Relaxed structures from a DFT study of Ca on Cd's site in CdSe (P63mc)

They can include metastable forms and reference structures, such as a clean host or a free molecule. Learned potentials proposed many of the starting structures, and made any amorphous part.

A periodic cell (CaCd23Se24), relaxed in r2SCAN+rVV10:
48
Lattice="8.6326 0 -7.0431 -4.3163 7.476 -7.0431 4.3163 7.476 7.0431" pbc="T T T"
Cd 4.32 4.987 -10.553
Cd 2.15 8.724 -10.532
Cd 6.488 8.706 -10.528
Se 4.323 4.977 -7.911
Se 2.175 8.711 -7.897
Se 6.479 8.743 -7.893
Cd 2.162 6.222 -7.042
Cd 6.451 6.262 -7.022
Cd 0.033 9.962 -7.029
Cd 4.316 9.97 -7.039
Cd 6.458 13.672 -7.021
Se 4.333 2.498 -4.415
Se -2.171 6.235 -4.419
Se 2.173 6.24 -4.404
Se 6.481 6.227 -4.381
Se -0.002 9.963 -4.386
Se 4.319 9.968 -4.397
Se 8.621 9.975 -4.399
Se 6.477 13.711 -4.381
Se 8.64 2.492 -4.287
Cd 0 5.02 -3.555
Cd 4.319 4.984 -3.517
Cd 8.64 4.997 -3.477
Cd 2.163 8.73 -3.521
Cd 6.47 8.723 -3.521
Cd -0.005 12.457 -3.518
Cd 4.32 12.456 -3.524
Se 2.274 1.179 -0.923
Se 4.303 4.973 -0.876
Se -0.008 5.127 -0.928
Se 10.672 8.641 -0.929
Se 6.437 8.709 -0.876
Se 2.171 8.754 -0.876
Se 4.342 12.435 -0.88
Se -0.004 12.464 -0.876
Se 8.611 4.978 -0.846
Ca -0.007 2.498 -0.028
Cd 6.453 6.225 0.001
Cd 2.167 6.269 -0.01
Cd 0.007 9.974 0.005
Cd 4.317 9.97 0.037
Cd 8.591 9.95 -0.014
Cd 2.182 13.669 -0.019
Se 2.157 6.214 2.629
Se 6.471 6.211 2.641
Se 4.323 9.97 2.683
Cd 2.139 8.706 3.485
Cd 6.508 8.703 3.492

A periodic cell (CaCd23Se24, charge +2), relaxed in r2SCAN+rVV10:
48
Lattice="8.6326 0 -7.0431 -4.3163 7.476 -7.0431 4.3163 7.476 7.0431" pbc="T T T"
Cd 2.149 8.664 -10.562
Cd 6.448 8.641 -10.437
Se 4.336 4.991 -7.921
Se 2.188 8.732 -7.925
Se 6.442 8.755 -7.825
Cd 4.327 10.081 -7.079
Cd 2.184 6.271 -7.026
Cd 6.414 6.301 -6.964
Cd 6.655 13.557 -6.981
Cd 8.673 9.736 -6.869
Cd 3.803 2.749 -6.799
Cd 0.417 10.202 -6.836
Ca 8.802 3.06 -6.675
Se -2.217 6.256 -4.457
Se 2.211 6.246 -4.417
Se -0.058 9.891 -4.352
Se 4.312 9.989 -4.428
Se 6.521 13.686 -4.378
Se 4.26 2.428 -4.279
Se 6.486 6.193 -4.35
Se 8.721 9.879 -4.242
Se 8.623 2.548 -4.005
Cd -0.01 5.091 -3.65
Cd 6.453 8.716 -3.598
Cd 4.329 12.47 -3.578
Cd 4.32 4.97 -3.535
Cd 2.182 8.724 -3.544
Cd -0.024 12.395 -3.494
Cd 8.664 12.406 -3.528
Cd 8.643 5.095 -3.329
Se 1.265 0.914 -1.091
Se 11.795 8.445 -1.069
Se -0.036 5.375 -1.049
Se 4.268 4.989 -0.896
Se 6.432 8.706 -0.941
Se 2.209 8.766 -0.917
Se -0.023 12.134 -0.882
Se 4.32 12.62 -0.941
Se 8.651 5.157 -0.731
Cd 4.31 10.104 -0.186
Cd 2.177 6.333 -0.012
Cd 6.397 6.269 0.036
Cd 2.03 13.462 -0.015
Se 4.331 10.109 2.458
Se 2.16 6.153 2.617
Se 6.427 6.162 2.648
Cd 2.348 8.667 3.346
Cd 6.313 8.676 3.338

A periodic cell (CaCd47Se48), relaxed in r2SCAN+rVV10:
96
Lattice="0 0 14.0861 12.9489 7.476 0 0 14.9521 0" pbc="T T T"
Cd 6.464 6.22 0.007
Cd 4.314 9.966 0.013
Cd 6.481 13.7 0.007
Cd 10.764 13.753 0.016
Cd 4.363 17.433 0.013
Cd 8.627 17.444 0.017
Cd 12.943 17.45 0.008
Cd 10.758 21.139 0.016
Se 2.154 6.23 2.646
Se 6.473 6.227 2.649
Se 8.634 9.963 2.643
Se 2.16 13.707 2.642
Se 6.476 13.705 2.649
Se 12.947 17.445 2.65
Se 10.789 6.233 2.658
Se 4.316 9.966 2.652
Se 10.794 13.705 2.659
Se 4.315 17.439 2.656
Se 8.632 17.444 2.657
Se 0.003 2.493 2.76
Cd 4.311 4.984 3.521
Cd 8.628 4.983 3.527
Cd 2.156 8.722 3.52
Cd 6.474 8.719 3.519
Cd 0.004 12.462 3.521
Cd 4.316 12.459 3.518
Cd 8.631 12.454 3.521
Cd 6.477 16.194 3.526
Cd 10.79 16.201 3.527
Cd 0.004 5 3.571
Cd 10.777 8.72 3.566
Cd 2.171 16.183 3.566
Se 0 4.991 6.212
Se 4.316 4.984 6.163
Se 8.626 4.98 6.169
Se 2.156 8.726 6.163
Se 6.471 8.717 6.162
Se 10.784 8.72 6.209
Se 0.001 12.457 6.163
Se 4.321 12.458 6.161
Se 8.629 12.459 6.163
Se 2.165 16.192 6.208
Se 6.479 16.193 6.169
Se 10.789 16.204 6.17
Cd 2.17 6.24 7.045
Cd 6.472 6.228 7.045
Cd 0 9.968 7.044
Cd 4.317 9.967 7.035
Cd 8.619 9.971 7.043
Cd 2.162 13.69 7.044
Cd 6.475 13.703 7.044
Cd 10.778 13.715 7.043
Cd 4.33 17.448 7.043
Cd 8.631 17.444 7.048
Cd 10.789 21.168 7.04
Cd 0.001 2.49 7.075
Se 0.003 2.493 9.731
Se 4.336 2.503 9.682
Se 2.179 6.24 9.684
Se 6.475 6.226 9.689
Se 4.317 9.966 9.678
Se 8.616 9.979 9.683
Se 2.156 13.683 9.684
Se 6.476 13.707 9.689
Se 10.768 13.718 9.682
Se 8.632 17.445 9.691
Se 12.946 17.442 9.689
Se 10.791 21.159 9.679
Cd 10.761 8.701 10.527
Cd 12.945 12.502 10.527
Cd 2.194 16.178 10.531
Cd 4.321 4.985 10.579
Cd 8.629 4.981 10.571
Cd 2.158 8.73 10.561
Cd 6.468 8.717 10.56
Cd 4.323 12.454 10.56
Cd 8.627 12.461 10.578
Cd 6.48 16.195 10.57
Cd 10.787 16.204 10.571
Cd 12.946 19.929 10.575
Se 4.303 4.975 13.226
Se 10.66 8.642 13.163
Se 6.434 8.702 13.203
Se 2.158 8.761 13.204
Se 4.346 12.435 13.203
Se 8.638 12.451 13.224
Se 12.941 12.614 13.163
Se 2.283 16.123 13.165
Se 6.504 16.183 13.212
Se 10.779 16.23 13.213
Se 8.604 19.913 13.212
Se 12.944 19.942 13.222
Ca 12.943 9.971 14.046
Cd 2.172 6.282 14.084
Cd 8.575 9.952 14.081
Cd 2.19 13.66 14.078

A periodic cell (CaCd23Se24), relaxed in HSE06:
48
Lattice="8.6326 0 -7.0431 -4.3163 7.476 -7.0431 4.3163 7.476 7.0431" pbc="T T T"
Cd 4.32 4.987 -10.553
Cd 2.15 8.724 -10.532
Cd 6.488 8.706 -10.528
Se 4.323 4.977 -7.911
Se 2.175 8.711 -7.897
Se 6.479 8.743 -7.893
Cd 2.162 6.222 -7.042
Cd 6.451 6.262 -7.022
Cd 0.033 9.962 -7.029
Cd 4.316 9.97 -7.039
Cd 6.458 13.672 -7.021
Se 4.333 2.498 -4.415
Se -2.171 6.235 -4.419
Se 2.173 6.24 -4.404
Se 6.481 6.227 -4.381
Se -0.002 9.963 -4.386
Se 4.319 9.968 -4.397
Se 8.621 9.975 -4.399
Se 6.477 13.711 -4.381
Se 8.64 2.492 -4.287
Cd 0 5.02 -3.555
Cd 4.319 4.984 -3.517
Cd 8.64 4.997 -3.477
Cd 2.163 8.73 -3.521
Cd 6.47 8.723 -3.521
Cd -0.005 12.457 -3.518
Cd 4.32 12.456 -3.524
Se 2.274 1.179 -0.923
Se 4.303 4.973 -0.876
Se -0.008 5.127 -0.928
Se 10.672 8.641 -0.929
Se 6.437 8.709 -0.876
Se 2.171 8.754 -0.876
Se 4.342 12.435 -0.88
Se -0.004 12.464 -0.876
Se 8.611 4.978 -0.846
Ca -0.007 2.498 -0.028
Cd 6.453 6.225 0.001
Cd 2.167 6.269 -0.01
Cd 0.007 9.974 0.005
Cd 4.317 9.97 0.037
Cd 8.591 9.95 -0.014
Cd 2.182 13.669 -0.019
Se 2.157 6.214 2.629
Se 6.471 6.211 2.641
Se 4.323 9.97 2.683
Cd 2.139 8.706 3.485
Cd 6.508 8.703 3.492

A periodic cell (CaCd23Se24, charge +2), relaxed in HSE06:
48
Lattice="8.6326 0 -7.0431 -4.3163 7.476 -7.0431 4.3163 7.476 7.0431" pbc="T T T"
Cd 2.15 8.667 -10.564
Cd 6.446 8.641 -10.439
Se 4.33 4.987 -7.914
Se 2.191 8.736 -7.924
Se 6.441 8.752 -7.826
Cd 4.328 10.083 -7.074
Cd 2.179 6.271 -7.029
Cd 6.413 6.298 -6.967
Cd 6.651 13.56 -6.98
Cd 8.668 9.755 -6.883
Cd 3.809 2.741 -6.805
Cd 0.416 10.197 -6.839
Ca 8.811 3.055 -6.678
Se -2.211 6.249 -4.454
Se 2.209 6.244 -4.419
Se 6.483 6.194 -4.351
Se -0.055 9.889 -4.356
Se 4.314 9.991 -4.42
Se 6.526 13.684 -4.377
Se 4.256 2.429 -4.288
Se 8.723 9.874 -4.256
Se 8.623 2.554 -4.009
Cd -0.007 5.084 -3.644
Cd 6.454 8.716 -3.593
Cd 4.327 12.476 -3.58
Cd 4.318 4.969 -3.531
Cd 2.182 8.722 -3.543
Cd -0.025 12.389 -3.498
Cd 8.669 12.4 -3.526
Cd 8.644 5.099 -3.328
Se 1.246 0.905 -1.102
Se 11.81 8.44 -1.073
Se -0.032 5.37 -1.04
Se 4.268 4.986 -0.89
Se 6.427 8.709 -0.931
Se 2.206 8.77 -0.915
Se -0.022 12.167 -0.886
Se 4.315 12.61 -0.942
Se 8.651 5.155 -0.734
Cd 4.308 10.101 -0.175
Cd 2.178 6.339 -0.014
Cd 6.394 6.269 0.039
Cd 2.033 13.466 -0.012
Se 4.333 10.101 2.468
Se 2.164 6.159 2.619
Se 6.42 6.168 2.651
Cd 2.351 8.668 3.346
Cd 6.315 8.676 3.335

A periodic cell (CaCd23Se24, charge +2), relaxed in DD-RSH-CAM with forces of up to 0.11 eV/Å left:
48
Lattice="8.6326 0 -7.0431 -4.3163 7.476 -7.0431 4.3163 7.476 7.0431" pbc="T T T"
Cd 2.151 8.667 -10.563
Cd 6.445 8.642 -10.438
Se 4.333 4.985 -7.915
Se 2.19 8.736 -7.925
Se 6.44 8.752 -7.824
Cd 4.327 10.085 -7.077
Cd 2.182 6.273 -7.031
Cd 6.412 6.298 -6.968
Cd 6.653 13.565 -6.98
Cd 8.668 9.755 -6.88
Cd 3.823 2.734 -6.808
Cd 0.404 10.189 -6.844
Ca 8.811 3.056 -6.676
Se -2.212 6.251 -4.455
Se 2.21 6.242 -4.42
Se 6.485 6.19 -4.352
Se -0.06 9.887 -4.358
Se 4.312 9.991 -4.422
Se 6.528 13.685 -4.376
Se 4.258 2.426 -4.287
Se 8.725 9.872 -4.251
Se 8.624 2.556 -4.016
Cd -0.008 5.084 -3.643
Cd 6.452 8.715 -3.595
Cd 4.327 12.477 -3.582
Cd 4.318 4.968 -3.53
Cd 2.179 8.721 -3.544
Cd -0.027 12.387 -3.497
Cd 8.67 12.4 -3.526
Cd 8.644 5.1 -3.324
Se 1.24 0.911 -1.097
Se 11.817 8.447 -1.069
Se -0.031 5.362 -1.036
Se 4.264 4.983 -0.89
Se 6.43 8.71 -0.933
Se 2.205 8.772 -0.916
Se -0.023 12.165 -0.885
Se 4.316 12.615 -0.943
Se 8.651 5.16 -0.729
Cd 4.309 10.103 -0.178
Cd 2.179 6.341 -0.016
Cd 6.391 6.271 0.038
Cd 2.033 13.469 -0.013
Se 4.335 10.101 2.466
Se 2.163 6.157 2.618
Se 6.418 6.168 2.652
Cd 2.352 8.667 3.348
Cd 6.316 8.676 3.338

A periodic cell (CaCd23Se24), relaxed in DD-RSH-CAM:
48
Lattice="8.6326 0 -7.0431 -4.3163 7.476 -7.0431 4.3163 7.476 7.0431" pbc="T T T"
Cd 4.32 4.987 -10.553
Cd 2.15 8.724 -10.532
Cd 6.488 8.706 -10.528
Se 4.323 4.977 -7.911
Se 2.175 8.711 -7.897
Se 6.479 8.743 -7.893
Cd 2.162 6.222 -7.042
Cd 6.451 6.262 -7.022
Cd 0.033 9.962 -7.029
Cd 4.316 9.97 -7.039
Cd 6.458 13.672 -7.021
Se 4.333 2.498 -4.415
Se -2.171 6.235 -4.419
Se 2.173 6.24 -4.404
Se 6.481 6.227 -4.381
Se -0.002 9.963 -4.386
Se 4.319 9.968 -4.397
Se 8.621 9.975 -4.399
Se 6.477 13.711 -4.381
Se 8.64 2.492 -4.287
Cd 0 5.02 -3.555
Cd 4.319 4.984 -3.517
Cd 8.64 4.997 -3.477
Cd 2.163 8.73 -3.521
Cd 6.47 8.723 -3.521
Cd -0.005 12.457 -3.518
Cd 4.32 12.456 -3.524
Se 2.274 1.179 -0.923
Se 4.303 4.973 -0.876
Se -0.008 5.127 -0.928
Se 10.672 8.641 -0.929
Se 6.437 8.709 -0.876
Se 2.171 8.754 -0.876
Se 4.342 12.435 -0.88
Se -0.004 12.464 -0.876
Se 8.611 4.978 -0.846
Ca -0.007 2.498 -0.028
Cd 6.453 6.225 0.001
Cd 2.167 6.269 -0.01
Cd 0.007 9.974 0.005
Cd 4.317 9.97 0.037
Cd 8.591 9.95 -0.014
Cd 2.182 13.669 -0.019
Se 2.157 6.214 2.629
Se 6.471 6.211 2.641
Se 4.323 9.97 2.683
Cd 2.139 8.706 3.485
Cd 6.508 8.703 3.492
